Au2Sb [P63/mmc], (0001) surface, 17.1 Å film by r2SCAN+SOC → workfunction 4.71 eV
KRb₄H₅ [R3̄m, No. 166], barium on the rubidium site (site 2 of 2), 1/12 substitution by r2SCAN+D3(BJ) (remark: doubtful) → net spin magnetization integrated over the cell 0.325 μB, largest local spin magnetic moment μ_spin 0.032 μB
(101̄0)-oriented PbAgCe surface [P6₃mc, No. 186], film 8.4 angstroms in thickness by HSE06 → mean density of states in a window of roughly ±0.2 eV centred on E_F 0.460 states/eV per atom, spin polarisation in the vicinity of the Fermi level -13.12 %, largest local spin magnetic moment μ_spin 1.038 μB
Fe3Ge [Pm-3m] by LDA → mean density of states in a window of roughly ±0.4 eV centred on E_F 1.117 states/eV per atom, spin polarisation in the vicinity of the Fermi level -56.20 %, largest local spin magnetic moment μ_spin 2.096 μB [measured: ordered moment 2.2 μB (for Fe, magnetization and Mossbauer spectroscopy)]
Hf₃ScC₂S₂ [P3m1, No. 156] by r2SCAN → heat of formation -1.55 eV atom⁻¹
(010)-oriented Al₂GaSb₃ surface [Cc, No. 9], film 19.5 angstroms in thickness by PET-OMat-S (machine-learned potential) → surface energy σ 0.49 J m-2
Ga7AlP8 [R3m], neutral Ga vacancy (site 4 of 7), 48-atom cell, from the pure elements by PBEsol → E_form 4.31 eV
Sn₂Pb₆TeS₃Se₄ [Cm, No. 8] by r2SCAN → cell volume per atom 28.9 A^3/atom